Relaxed structures from a DFT study of interstitial Pt in Ga2O3 (R-3c)

They can include metastable forms and reference structures, such as a clean host or a free molecule. Learned potentials proposed many of the starting structures, and made any amorphous part.

A periodic cell (Ga76O114Pt, charge +2), relaxed in r2SCAN with forces of up to 0.15 eV/Å left:
191
Lattice="7.4783 10.0743 4.4812 12.4638 -1.4392 -4.4812 -4.9855 11.5135 -4.4812" pbc="T T T"
O 8.46 11.542 -7.867
O 8.234 8.518 -7.837
O 5.751 10.22 -7.848
Ga 7.488 10.097 -7.025
Ga 7.423 7.228 -6.416
Ga 4.977 11.501 -6.43
Ga 9.976 11.535 -6.44
O 9.221 4.472 -5.572
O 6.488 5.756 -5.598
O 4.229 7.058 -5.592
O 9.129 7.132 -5.561
O 6.694 8.791 -5.602
O 11.677 8.84 -5.584
O 3.987 10.064 -5.6
O 8.976 10.106 -5.612
O 1.725 11.36 -5.585
O 6.71 11.387 -5.624
O 11.713 11.419 -5.622
O 4.224 13.07 -5.605
O 9.208 13.105 -5.635
O 6.477 14.374 -5.572
O 11.482 14.407 -5.621
O 9.231 15.715 -5.578
O 1.714 8.716 -5.545
O 11.362 6.067 -5.344
Ga 7.466 4.314 -4.772
Ga -0.032 8.644 -4.757
Ga 4.974 8.633 -4.77
Ga 2.487 12.935 -4.779
Ga 7.482 12.922 -4.795
Ga 12.475 12.972 -4.796
Ga 9.991 17.3 -4.776
Ga 9.944 8.689 -4.748
Ga 12.322 4.564 -4.346
Ga 12.482 1.469 -4.203
Ga 4.998 5.749 -4.196
Ga -2.494 10.08 -4.173
Ga 2.478 10.065 -4.181
Ga 7.455 10.07 -4.195
Ga 12.456 10.096 -4.19
Ga 4.963 14.367 -4.173
Ga 10 14.391 -4.2
Ga 12.472 18.721 -4.179
Ga 9.865 5.875 -4.093
O 8.473 0.002 -3.352
O 10.74 1.346 -3.389
O 8.231 3.013 -3.367
O 5.971 4.308 -3.365
O 3.249 5.582 -3.394
O 3.48 8.646 -3.354
O 13.441 8.657 -3.358
O 5.729 9.944 -3.357
O 10.724 9.966 -3.365
O 3.234 11.634 -3.369
O 8.228 11.637 -3.395
O -1.742 11.656 -3.365
O 13.231 11.65 -3.375
O 0.974 12.95 -3.369
O 5.958 12.929 -3.373
O 10.972 12.954 -3.388
O 8.239 14.246 -3.407
O -1.757 14.286 -3.393
O 13.233 14.264 -3.374
O 5.729 15.956 -3.379
O 10.741 15.969 -3.376
O 8.469 17.292 -3.384
O 13.442 17.277 -3.355
O 13.163 3.074 -3.339
O 8.174 5.646 -3.33
O 0.809 7.209 -3.261
O 5.721 7.325 -3.347
O 10.692 7.394 -3.257
O -1.487 8.626 -3.321
O 8.433 8.653 -3.345
O 0.746 9.907 -3.329
O 3.242 14.253 -3.346
O 15.712 15.971 -3.338
O 10.731 18.589 -3.345
O 10.849 4.41 -3.227
O 13.291 5.709 -3.25
Ga 7.488 15.833 -2.721
Ga 14.947 2.896 -2.551
Ga 9.977 11.516 -2.571
Ga 5.039 2.843 -2.543
Ga 9.938 2.861 -2.51
Ga 2.618 7.189 -2.525
Ga 7.449 7.221 -2.504
Ga 12.456 7.271 -2.474
Ga -0.013 11.534 -2.54
Ga 4.968 11.505 -2.545
Ga 14.942 11.495 -2.537
Ga 2.482 15.819 -2.525
Ga 12.467 15.823 -2.546
Ga 9.978 20.158 -2.523
Ga -2.55 7.286 -2.431
Pt 0.075 5.671 -2.122
Ga 2.61 4.214 -2.019
Ga 2.472 12.94 -1.962
Ga 7.479 12.908 -1.986
Ga 12.485 12.932 -1.967
Ga 9.994 17.284 -1.961
Ga 4.979 -0.013 -1.933
Ga 7.464 4.322 -1.93
Ga 9.954 8.641 -1.912
Ga 14.973 8.644 -1.933
Ga -0.007 8.73 -1.858
Ga 5.005 8.655 -1.935
Ga 17.346 12.935 -1.939
Ga 0.015 17.28 -1.934
Ga 4.984 17.265 -1.936
Ga 12.456 4.313 -1.733
O 1.5 2.893 -1.177
O -0.812 4.143 -1.159
O 1.845 5.791 -1.169
O 9.247 12.766 -1.22
O 6.644 14.487 -1.227
O 9.037 15.776 -1.24
O 4.228 1.565 -1.123
O 6.508 2.862 -1.12
O 4.278 4.173 -1.127
O 9.191 4.177 -1.094
O 6.716 5.886 -1.097
O 11.702 5.906 -1.071
O 16.7 5.896 -1.12
O 4.018 7.202 -1.102
O 8.97 7.195 -1.09
O 13.982 7.228 -1.095
O 1.74 8.481 -1.09
O 6.716 8.501 -1.101
O 11.706 8.521 -1.08
O 16.708 8.509 -1.11
O 4.221 10.197 -1.115
O 9.215 10.192 -1.118
O 14.21 10.203 -1.116
O 1.501 11.506 -1.129
O 6.498 11.501 -1.121
O 11.505 11.5 -1.129
O 16.462 11.488 -1.116
O 4.202 12.782 -1.138
O 14.219 12.817 -1.133
O 1.757 14.523 -1.121
O 11.741 14.503 -1.149
O 4.047 15.826 -1.07
O 1.755 17.14 -1.11
O 6.753 17.132 -1.131
O 4.246 18.828 -1.09
O 6.49 20.144 -1.098
Ga 10.027 14.317 -0.388
Ga 2.484 1.442 -0.31
Ga 4.993 5.745 -0.276
Ga 9.941 5.755 -0.281
Ga 2.487 10.089 -0.282
Ga 7.485 10.062 -0.292
Ga 12.484 10.084 -0.28
Ga 17.475 10.071 -0.29
Ga 4.944 14.312 -0.334
Ga 2.505 18.714 -0.28
Ga 7.535 15.706 -0.078
Ga 4.981 2.875 0.291
Ga 2.539 7.25 0.331
Ga 7.474 7.18 0.322
Ga 12.454 7.229 0.323
Ga 4.985 11.485 0.285
Ga 9.998 11.471 0.261
Ga 14.972 11.507 0.296
Ga 2.503 15.848 0.301
O 8.475 14.154 0.8
O 5.733 4.443 1.13
O 3.455 5.767 1.103
O 5.735 7.062 1.137
O 8.232 8.739 1.139
O 3.27 8.797 1.138
O 5.977 10.073 1.125
O 10.965 10.055 1.131
O 8.267 11.318 1.097
O 3.252 11.389 1.12
O 13.247 11.36 1.124
O 10.784 13.035 1.087
O 5.729 13.091 1.085
O 3.493 14.395 1.117
O 8.459 5.739 1.15
O 10.726 7.055 1.15
O 13.229 8.762 1.154
O 5.819 15.767 1.259
Ga 7.482 12.849 1.861
Ga 5.003 8.643 1.962
Ga 9.967 8.628 1.957
Ga 7.488 10.045 2.543
O 6.737 11.645 3.335
O 6.503 8.629 3.373
O 9.219 9.939 3.364

A periodic cell (Ga76O114Pt), relaxed in r2SCAN with forces of up to 0.12 eV/Å left:
191
Lattice="7.4783 10.0743 4.4812 12.4638 -1.4392 -4.4812 -4.9855 11.5135 -4.4812" pbc="T T T"
O 8.237 8.503 -7.836
O 5.742 10.206 -7.832
O 8.474 11.475 -7.846
Ga 7.477 10.065 -7.005
Ga 10.098 14.346 -6.805
Ga 7.467 7.209 -6.425
Ga 4.989 11.515 -6.425
Ga 9.977 11.493 -6.42
O 9.216 4.449 -5.608
O 6.51 5.754 -5.602
O 11.403 5.866 -5.644
O 4.251 7.083 -5.618
O 9.181 7.084 -5.586
O 1.744 8.79 -5.621
O 6.719 8.776 -5.599
O 11.706 8.769 -5.606
O 4.008 10.086 -5.602
O 8.987 10.071 -5.598
O 1.74 11.397 -5.608
O 6.735 11.403 -5.611
O 11.72 11.382 -5.597
O 4.229 13.084 -5.606
O 6.478 14.428 -5.574
O 9.244 15.695 -5.55
O 9.303 13.025 -5.468
O 11.553 14.411 -5.527
Ga 12.021 4.307 -4.973
Ga 7.48 4.302 -4.778
Ga -0.006 8.639 -4.811
Ga 4.987 8.647 -4.778
Ga 9.97 8.647 -4.776
Ga 12.491 12.937 -4.757
Ga 2.497 12.96 -4.778
Ga 7.494 12.971 -4.789
Ga 9.98 17.289 -4.764
Ga 12.426 1.346 -4.19
Ga 5.024 5.757 -4.219
Ga 9.886 5.831 -4.154
Ga -2.495 10.083 -4.191
Ga 2.488 10.096 -4.208
Ga 7.471 10.084 -4.179
Ga 12.456 10.073 -4.196
Ga 4.996 14.393 -4.187
Ga 12.471 18.714 -4.176
Ga 9.981 14.39 -4.089
O 3.297 5.61 -3.486
O 0.75 7.408 -3.465
O 8.453 -0.003 -3.364
O 10.7 1.305 -3.364
O 8.236 3.009 -3.367
O 5.979 4.31 -3.374
O 10.909 4.342 -3.383
O 8.194 5.641 -3.35
O 5.727 7.332 -3.356
O 8.439 8.642 -3.353
O -1.524 8.659 -3.375
O 3.481 8.665 -3.372
O 5.736 9.945 -3.363
O 10.72 9.947 -3.368
O 0.762 9.976 -3.366
O -1.731 11.645 -3.363
O 3.252 11.648 -3.369
O 8.224 11.64 -3.356
O 13.219 11.636 -3.364
O 5.971 12.949 -3.371
O 0.988 12.963 -3.367
O 3.262 14.26 -3.369
O 13.251 14.257 -3.359
O 5.73 15.96 -3.351
O 15.711 15.962 -3.36
O 13.458 17.271 -3.356
O 10.696 7.353 -3.345
O 13.437 8.664 -3.343
O 10.979 12.945 -3.332
O -1.711 14.253 -3.324
O 8.228 14.267 -3.346
O 10.742 15.97 -3.34
O 8.467 17.272 -3.348
O 10.738 18.586 -3.347
O 13.188 5.747 -3.18
O 13.173 2.698 -2.957
Ga -2.507 7.223 -2.567
Ga 2.544 7.221 -2.625
Ga 9.964 11.507 -2.552
Ga 5.016 2.873 -2.534
Ga 9.962 2.881 -2.52
Ga 7.45 7.215 -2.516
Ga 12.426 7.271 -2.474
Ga 0.006 11.531 -2.538
Ga 4.987 11.513 -2.549
Ga 14.934 11.489 -2.536
Ga 2.508 15.82 -2.545
Ga 7.466 15.842 -2.534
Ga 12.484 15.823 -2.547
Ga 9.966 20.154 -2.545
Ga 2.528 4.239 -2.171
Ga 0.033 8.669 -1.99
Ga 7.468 12.947 -1.954
Ga 17.347 12.919 -2.01
Ga 2.494 12.953 -1.958
Ga 4.986 0.004 -1.942
Ga 7.465 4.33 -1.94
Ga 12.487 4.363 -1.934
Ga 4.972 8.627 -1.928
Ga 9.939 8.642 -1.941
Ga 14.953 8.641 -1.93
Ga 12.47 12.93 -1.945
Ga 0.063 17.303 -1.91
Ga 4.982 17.27 -1.946
Ga 9.987 17.288 -1.943
O 1.571 5.917 -1.761
O 1.473 2.756 -1.21
O -0.904 4.074 -1.172
O 9.227 12.807 -1.162
O 11.733 14.512 -1.166
O 4.233 1.574 -1.116
O 6.504 2.879 -1.127
O 4.238 4.193 -1.15
O 9.202 4.197 -1.131
O 6.705 5.895 -1.113
O 11.684 5.891 -1.07
O 16.718 5.908 -1.082
O 3.966 7.189 -1.106
O 8.976 7.196 -1.113
O 1.723 8.505 -1.092
O 6.709 8.511 -1.119
O 11.679 8.513 -1.106
O 16.691 8.507 -1.114
O 4.215 10.2 -1.123
O 9.202 10.203 -1.125
O 14.184 10.202 -1.115
O 1.513 11.521 -1.124
O 6.489 11.508 -1.132
O 11.485 11.493 -1.126
O 16.427 11.488 -1.13
O 4.225 12.82 -1.14
O 14.201 12.815 -1.123
O 1.749 14.52 -1.124
O 6.721 14.525 -1.14
O 4.011 15.825 -1.116
O 8.991 15.844 -1.141
O 1.772 17.147 -1.113
O 6.714 17.137 -1.135
O 4.232 18.836 -1.118
O 6.5 20.157 -1.123
O 13.985 7.24 -1.05
Ga 9.986 14.395 -0.404
Ga 2.5 1.418 -0.3
Ga 4.972 5.773 -0.268
Ga 9.961 5.754 -0.28
Ga 2.475 10.087 -0.293
Ga 7.465 10.074 -0.297
Ga 12.457 10.071 -0.282
Ga 17.422 10.066 -0.297
Ga 5.001 14.383 -0.327
Ga 2.508 18.723 -0.287
Pt 1.646 5.047 -0.02
Ga 4.99 2.892 0.292
Ga 7.488 7.197 0.3
Ga 12.463 7.188 0.322
Ga 4.967 11.498 0.272
Ga 9.963 11.496 0.269
Ga 14.953 11.51 0.296
Ga 2.503 15.834 0.284
Ga 7.501 15.834 0.299
Ga 2.437 7.287 0.411
O 8.437 14.278 0.976
O 5.775 4.439 1.114
O 8.464 5.754 1.123
O 5.787 7.098 1.138
O 10.723 7.074 1.134
O 8.239 8.765 1.118
O 13.205 8.773 1.132
O 5.959 10.077 1.116
O 10.947 10.08 1.123
O 3.24 11.384 1.113
O 8.221 11.359 1.09
O 13.224 11.38 1.124
O 5.712 13.065 1.076
O 10.774 13.05 1.062
O 3.458 14.376 1.105
O 5.757 15.709 1.128
O 3.627 5.819 1.244
O 3.259 8.803 1.153
Ga 9.97 8.639 1.946
Ga 7.439 12.917 1.9
Ga 5.002 8.643 1.961
Ga 7.484 10.064 2.526
O 6.508 8.642 3.373
O 9.217 9.925 3.358
O 6.691 11.606 3.358

A periodic cell (Ga76O114Pt, charge +1, atomic moments summing to 1 μB), relaxed in r2SCAN with forces of up to 0.12 eV/Å left:
191
Lattice="7.4783 10.0743 4.4812 12.4638 -1.4392 -4.4812 -4.9855 11.5135 -4.4812" pbc="T T T"
O 8.239 8.505 -7.832
O 5.752 10.219 -7.849
O 8.489 11.494 -7.84
Ga 7.486 10.076 -7.009
Ga 7.491 7.21 -6.419
Ga 4.983 11.493 -6.431
Ga 9.977 11.529 -6.431
O 9.071 4.643 -5.613
O 6.466 5.794 -5.6
O 11.481 5.753 -5.552
O 4.221 7.073 -5.594
O 9.225 7.125 -5.583
O 1.736 8.762 -5.586
O 6.72 8.779 -5.603
O 11.701 8.771 -5.605
O 4.005 10.069 -5.604
O 8.981 10.104 -5.6
O 1.748 11.377 -5.603
O 6.716 11.404 -5.614
O 11.702 11.384 -5.612
O 4.242 13.054 -5.569
O 9.213 13.094 -5.606
O 11.478 14.398 -5.596
O 9.223 15.715 -5.578
O 6.505 14.409 -5.515
Ga 7.379 4.35 -4.763
Ga 12.609 4.402 -4.763
Ga 0.002 8.622 -4.763
Ga 4.984 8.635 -4.778
Ga 9.964 8.686 -4.774
Ga 2.485 12.944 -4.772
Ga 7.491 12.948 -4.761
Ga 12.447 12.952 -4.785
Ga 9.984 17.281 -4.757
Pt 10.247 3.187 -4.735
Ga 12.589 1.426 -4.19
Ga 4.962 5.779 -4.181
Ga -2.489 10.053 -4.177
Ga 2.484 10.064 -4.185
Ga 7.475 10.074 -4.186
Ga 12.443 10.056 -4.202
Ga 9.973 14.402 -4.174
Ga 12.47 18.698 -4.18
Ga 9.948 5.875 -4.118
Ga 4.987 14.395 -4.059
O 8.485 0.007 -3.361
O 10.795 1.364 -3.398
O 8.264 2.997 -3.394
O 5.961 4.326 -3.357
O 3.249 5.628 -3.357
O 5.739 7.332 -3.356
O 3.47 8.632 -3.36
O 13.439 8.63 -3.369
O 0.75 9.931 -3.354
O 5.739 9.939 -3.375
O 10.717 9.962 -3.366
O -1.729 11.63 -3.366
O 3.238 11.635 -3.37
O 8.234 11.643 -3.366
O 13.164 11.632 -3.377
O 0.978 12.952 -3.373
O 10.946 12.962 -3.36
O -1.732 14.269 -3.357
O 8.242 14.258 -3.351
O 13.213 14.261 -3.355
O 15.71 15.952 -3.366
O 13.452 17.275 -3.354
O 10.736 18.584 -3.351
O 13.211 3.052 -3.325
O 8.207 5.644 -3.322
O 13.246 5.647 -3.347
O 0.742 7.3 -3.332
O 10.747 7.389 -3.334
O -1.516 8.607 -3.342
O 8.454 8.648 -3.349
O 5.968 12.939 -3.337
O 3.237 14.251 -3.33
O 5.753 15.971 -3.321
O 10.73 15.966 -3.35
O 8.475 17.279 -3.334
O 10.859 4.538 -2.99
Ga 14.844 11.412 -2.574
Ga 4.974 11.491 -2.56
Ga 5.003 2.858 -2.539
Ga 14.962 2.889 -2.517
Ga -2.495 7.167 -2.536
Ga 2.498 7.199 -2.531
Ga 7.469 7.221 -2.514
Ga 12.473 7.215 -2.503
Ga 0.001 11.509 -2.542
Ga 9.975 11.521 -2.536
Ga 2.477 15.846 -2.549
Ga 7.508 15.834 -2.527
Ga 12.461 15.839 -2.534
Ga 9.982 20.149 -2.531
Ga 9.957 2.906 -2.264
Ga 2.53 4.304 -1.952
Ga 4.991 8.627 -1.951
Ga 2.467 12.95 -1.95
Ga 5.001 -0.02 -1.941
Ga 7.459 4.356 -1.924
Ga 12.473 4.352 -1.878
Ga -0.012 8.634 -1.935
Ga 9.97 8.644 -1.933
Ga 14.966 8.613 -1.948
Ga 7.492 12.922 -1.945
Ga 12.451 12.962 -1.947
Ga -0.003 17.272 -1.936
Ga 4.995 17.297 -1.939
Ga 9.97 17.275 -1.931
O 16.337 11.257 -1.258
O 4.226 12.804 -1.159
O 4.27 1.556 -1.121
O 1.605 2.825 -1.136
O 6.521 2.876 -1.136
O -0.407 4.19 -1.147
O 4.258 4.183 -1.122
O 1.826 5.897 -1.117
O 6.712 5.904 -1.101
O 16.701 5.878 -1.107
O 4.023 7.207 -1.109
O 8.995 7.196 -1.111
O 13.986 7.196 -1.112
O 1.732 8.498 -1.117
O 6.724 8.506 -1.116
O 11.697 8.508 -1.102
O 16.699 8.466 -1.12
O 4.219 10.191 -1.145
O 9.223 10.208 -1.119
O 14.131 10.156 -1.143
O 1.498 11.513 -1.132
O 6.502 11.479 -1.145
O 11.48 11.519 -1.12
O 9.219 12.819 -1.12
O 14.202 12.816 -1.132
O 1.711 14.528 -1.139
O 6.746 14.51 -1.145
O 11.71 14.528 -1.117
O 3.987 15.847 -1.147
O 8.99 15.831 -1.109
O 1.733 17.144 -1.117
O 6.72 17.127 -1.095
O 4.23 18.84 -1.101
O 6.503 20.138 -1.105
O 9.141 4.175 -0.995
O 11.741 5.927 -1.034
Ga 4.988 14.401 -0.497
Ga 2.548 1.397 -0.3
Ga 4.984 5.759 -0.283
Ga 9.974 5.77 -0.277
Ga 17.467 10.026 -0.317
Ga 2.474 10.069 -0.309
Ga 7.493 10.064 -0.297
Ga 12.436 10.066 -0.286
Ga 9.975 14.39 -0.299
Ga 2.495 18.712 -0.285
Ga 4.979 11.444 0.24
Ga 14.949 11.477 0.246
Ga 4.985 2.885 0.294
Ga 2.542 7.218 0.312
Ga 7.478 7.197 0.308
Ga 12.469 7.199 0.325
Ga 9.989 11.513 0.289
Ga 2.459 15.843 0.272
Ga 7.47 15.815 0.307
O 5.817 12.997 1.008
O 3.363 14.294 0.994
O 5.739 4.449 1.117
O 3.482 5.757 1.132
O 8.461 5.77 1.137
O 5.746 7.063 1.135
O 10.727 7.073 1.15
O 3.266 8.769 1.125
O 8.239 8.762 1.124
O 13.229 8.76 1.137
O 5.973 10.06 1.119
O 10.961 10.076 1.131
O 3.229 11.344 1.057
O 8.258 11.36 1.111
O 13.237 11.375 1.11
O 10.751 13.08 1.112
O 8.483 14.378 1.101
O 5.689 15.642 1.079
Ga 7.542 12.917 1.922
Ga 4.999 8.627 1.957
Ga 9.971 8.643 1.958
Ga 4.824 14.105 2.115
Ga 7.487 10.066 2.534
O 6.741 11.655 3.347
O 6.508 8.638 3.371
O 9.222 9.929 3.363

A periodic cell (Ga76O114Pt, charge +3, atomic moments summing to 0.9 μB), relaxed in r2SCAN:
191
Lattice="7.4783 10.0743 4.4812 12.4638 -1.4392 -4.4812 -4.9855 11.5135 -4.4812" pbc="T T T"
O 8.238 8.496 -7.838
O 5.743 10.209 -7.836
O 8.479 11.49 -7.843
Ga 7.491 10.068 -7.008
Ga 7.465 7.206 -6.434
Ga 4.957 11.44 -6.384
Ga 9.979 11.522 -6.426
O 9.14 4.379 -5.563
O 6.479 5.78 -5.601
O 11.447 5.756 -5.61
O 4.227 7.064 -5.602
O 9.213 7.062 -5.608
O 1.736 8.76 -5.605
O 6.717 8.776 -5.605
O 11.704 8.765 -5.603
O 3.987 10.039 -5.593
O 8.979 10.088 -5.605
O 1.739 11.379 -5.613
O 6.707 11.413 -5.632
O 11.708 11.384 -5.602
O 9.205 13.091 -5.622
O 11.483 14.391 -5.599
O 9.233 15.699 -5.607
O 4.238 13.003 -5.507
O 6.509 14.431 -5.542
Ga 12.558 4.398 -4.823
Ga 0.005 8.646 -4.786
Ga 4.985 8.62 -4.763
Ga 9.972 8.676 -4.784
Ga 7.492 12.942 -4.764
Ga 12.457 12.955 -4.778
Ga 9.979 17.27 -4.776
Ga 7.348 4.348 -4.748
Ga 2.455 12.931 -4.742
Pt 9.971 2.878 -4.483
Ga 12.595 1.408 -4.214
Ga 4.95 5.781 -4.182
Ga 9.928 5.881 -4.182
Ga -2.495 10.09 -4.2
Ga 2.488 10.063 -4.18
Ga 7.475 10.064 -4.183
Ga 12.456 10.074 -4.19
Ga 9.979 14.39 -4.186
Ga 12.462 18.671 -4.179
Ga 4.985 14.398 -3.949
O 8.494 0.002 -3.355
O 10.802 1.378 -3.401
O 13.195 3.036 -3.385
O 10.851 4.34 -3.385
O 3.237 5.632 -3.365
O 8.213 5.602 -3.356
O 13.203 5.621 -3.373
O 0.755 7.33 -3.351
O 5.739 7.327 -3.358
O 10.739 7.356 -3.359
O 3.477 8.637 -3.352
O 8.461 8.623 -3.375
O 13.45 8.647 -3.351
O -1.494 8.671 -3.372
O 0.758 9.949 -3.361
O 5.74 9.941 -3.372
O 10.723 9.948 -3.366
O -1.734 11.645 -3.361
O 3.231 11.634 -3.352
O 8.231 11.637 -3.375
O 13.201 11.644 -3.357
O 10.951 12.952 -3.364
O -1.748 14.267 -3.366
O 8.24 14.253 -3.37
O 10.728 15.961 -3.362
O 8.466 17.271 -3.38
O 13.455 17.258 -3.358
O 10.731 18.58 -3.362
O 5.938 4.326 -3.347
O 5.974 12.934 -3.332
O 0.972 12.954 -3.35
O 3.226 14.261 -3.321
O 13.23 14.253 -3.342
O 15.728 15.934 -3.331
O 5.757 15.981 -3.328
O 8.129 2.922 -3.225
Ga -2.464 7.272 -2.579
Ga 14.905 11.514 -2.553
Ga 4.961 2.874 -2.512
Ga 14.964 2.883 -2.536
Ga 2.498 7.208 -2.536
Ga 7.469 7.206 -2.526
Ga 12.468 7.205 -2.528
Ga -0.007 11.509 -2.534
Ga 4.971 11.481 -2.543
Ga 9.973 11.512 -2.546
Ga 7.518 15.835 -2.548
Ga 12.456 15.823 -2.536
Ga 2.47 15.859 -2.537
Ga 9.961 20.133 -2.531
Ga 9.898 2.879 -2.085
Ga 2.517 4.325 -1.966
Ga 14.95 8.628 -1.951
Ga 0.01 8.652 -1.955
Ga 9.98 17.273 -1.95
Ga 4.98 -0.011 -1.944
Ga 12.513 4.317 -1.927
Ga 7.408 4.354 -1.894
Ga 4.987 8.631 -1.938
Ga 9.964 8.64 -1.945
Ga 2.455 12.945 -1.933
Ga 7.501 12.922 -1.943
Ga 12.456 12.948 -1.947
Ga -0.005 17.27 -1.934
Ga 5.002 17.301 -1.936
O -0.65 4.276 -1.257
O 11.683 5.856 -1.153
O 4.216 12.801 -1.153
O 6.746 14.521 -1.159
O 4.241 1.565 -1.115
O 1.54 2.87 -1.134
O 6.49 2.875 -1.094
O 4.234 4.191 -1.116
O 1.788 5.898 -1.135
O 6.7 5.912 -1.107
O 16.697 5.884 -1.116
O 4.007 7.207 -1.111
O 8.985 7.193 -1.132
O 13.969 7.185 -1.13
O 1.727 8.502 -1.106
O 6.722 8.508 -1.12
O 11.705 8.488 -1.124
O 16.68 8.475 -1.123
O 4.221 10.201 -1.111
O 9.217 10.204 -1.132
O 14.217 10.212 -1.107
O 1.505 11.511 -1.102
O 6.497 11.495 -1.132
O 11.489 11.505 -1.125
O 16.569 11.492 -1.098
O 9.225 12.815 -1.125
O 14.224 12.795 -1.097
O 1.732 14.529 -1.112
O 11.719 14.516 -1.116
O 3.998 15.848 -1.149
O 9.001 15.828 -1.132
O 1.739 17.146 -1.106
O 6.742 17.149 -1.13
O 4.231 18.842 -1.109
O 6.494 20.147 -1.13
O 9.136 4.209 -1.011
Ga 4.987 14.385 -0.532
Ga 2.529 1.414 -0.3
Ga 4.969 5.767 -0.278
Ga 9.97 5.79 -0.272
Ga 17.491 9.949 -0.3
Ga 2.482 10.073 -0.291
Ga 7.488 10.066 -0.304
Ga 12.435 10.054 -0.301
Ga 9.981 14.384 -0.307
Ga 2.496 18.721 -0.296
Ga 4.977 2.887 0.309
Ga 2.521 7.217 0.301
Ga 7.47 7.201 0.305
Ga 12.473 7.196 0.293
Ga 14.859 11.437 0.344
Ga 4.988 11.477 0.272
Ga 9.989 11.505 0.281
Ga 2.478 15.843 0.284
Ga 7.517 15.85 0.262
O 5.821 13.06 1.011
O 5.734 15.782 1.024
O 5.731 4.455 1.126
O 3.467 5.765 1.125
O 8.461 5.773 1.133
O 5.739 7.065 1.134
O 10.735 7.067 1.112
O 3.251 8.782 1.124
O 8.234 8.761 1.12
O 13.229 8.769 1.105
O 5.972 10.076 1.133
O 10.948 10.062 1.112
O 8.256 11.358 1.107
O 13.167 11.374 1.136
O 10.723 13.081 1.117
O 3.461 14.352 1.06
O 8.467 14.394 1.096
O 3.273 11.414 1.154
Ga 4.992 8.63 1.946
Ga 9.968 8.638 1.939
Ga 7.549 12.916 1.896
Ga 5.058 14.394 2.082
Ga 7.486 10.065 2.525
O 6.495 8.648 3.375
O 9.216 9.944 3.357
O 6.743 11.669 3.355
